germanium antimonide (GeSb) (No. 12) / r²SCAN+rVV10 / magnetic moment 0.00 μB per atom
KCuCdTe<sub>2</sub> (No. 62) / hybrid DFT (HSE06) / calculated minimum direct energy gap 1.27 eV / D<sub>calc</sub> 5.17 g/cm^3 / energy above the lowest-energy combination of other phases 44 meV atom⁻¹
strontium tungsten oxide (SrWO<sub>4</sub>) (No. 14), temperature: 300 / r²SCAN+U / c-axis lattice thermal conductivity at 300 K from the Boltzmann transport equation with r2SCAN+U 1.32 W/m·K; vs lab value: SrWO4 (I41/a): thermal conductivity 2.95 W/(m K) (along c, at 303 K, by the laser flash method, on a single crystal)
LaAlTeO<sub>6</sub> (No. 149) / DFT (r2SCAN) / orientationally averaged coefficient of linear thermal expansion α<sub>L</sub> at 300 K from fully quasiharmonic r²SCAN calculations 4.2 10⁻⁶/K / proportion of the positive part of the thermal expansion coefficient α at 300 K cancelled by phonons with Grüneisen parameter γ < 0, from the r2SCAN functional 10 % / κ<sub>lat</sub>/α<sub>linear</sub> (r2SCAN, 300 K) 2.02 MW/m
MgS2 (Pa-3) / hybrid DFT (HSE06) / magnetic moment 0.00 μB per atom
CdAl<sub>4</sub>P<sub>4</sub>S (No. 160) / DFT (r2SCAN) / magnetic moment 0.00 μB per atom
Na<sub>2</sub>BaAgCd<sub>2</sub>P<sub>3</sub> (No. 20) / r²SCAN, averaged at 300 K, over all directions / mean hole effective mass m<sub>h</sub>* 0.28 mₑ
ZnInON (No. 29) / Boltzmann equation in r²SCAN / off-diagonal share of the lattice thermal conductivity at 300 K from r2SCAN Boltzmann transport 1.07 % / κ<sub>L</sub>,max/κ<sub>L</sub>,min at 300 K (r2SCAN, BTE) 1.20 / smallest eigenvalue of the κ<sub>L</sub> tensor at 300 K (r2SCAN-BTE) 22.83 W/m·K / mean relative phonon linewidth at 300 K (BTE, r2SCAN) 0.80 % / orientation-averaged phonon thermal conductivity at 300 K from r²SCAN Boltzmann transport calculations 24.99 W/m·K
TiNbRu<sub>2</sub> (No. 65) / DFT (r2SCAN) / shear modulus of elasticity 84 GPa / elastic modulus 225 GPa
Ba3Pd2S (P63/mmc) / DFT (r2SCAN) / bulk modulus B 35 GPa
NiSnSe (P213), (210) surface, no spin / r²SCAN+rVV10 / WF 4.79 eV
MgBe<sub>3</sub>Se<sub>4</sub> (No. 215) / DFT (r2SCAN) / magnetic moment 0.00 μB per atom